Crystal  Symmetry  Theory  Average volume per atom [Å³/atom]  experimental value
monoclinic C7H7BrO  P21  r2SCAN+rVV10  10.5  volume 11.15 Å³/atom (295 K, diffraction)
orthorhombic Ba4Y2Cu6O13 (YBCO6.5)  Fmmm  r2SCAN meta-GGA  14.1  Ba4Y2Cu6O13 (Pmmm): volume 14.02 Å³/atom (diffraction)
Ca2Ir2GaSi  P4mm  r2SCAN meta-GGA  20.4  -
trigonal AgAl4Zn7  P-3m1  r2SCAN meta-GGA  15.2  -